Computed values

* monoclinic Na4WSe4S (No. 4): r2SCAN volume 28.8 Å³/atom
* rhombohedral CuSnCl3 (No. 167): rev-vdW-DF2 volume 26.8 Å³/atom
* triclinic GeTeSe4 (No. 1): r2SCAN+rVV10 volume 29.1 Å³/atom
* monoclinic triphosphorus pentanitride (No. 14): PBEsol volume 11.4 Å³/atom [lab value: P3N5 (Imm2): volume 9.25 Å³/atom (diffraction)]
* Ru2IrO7 (P21/c): r2SCAN+rVV10 volume 10.5 Å³/atom
* hexagonal Y2Pt3Si (No. 194): r2SCAN volume 20.5 Å³/atom
* monoclinic Cu4MoO5 (No. 3), ISPIN = 1: r2SCAN volume 13.1 Å³/atom
* monoclinic CrTiF8 (No. 4): r2SCAN+U+rVV10 volume 11.9 Å³/atom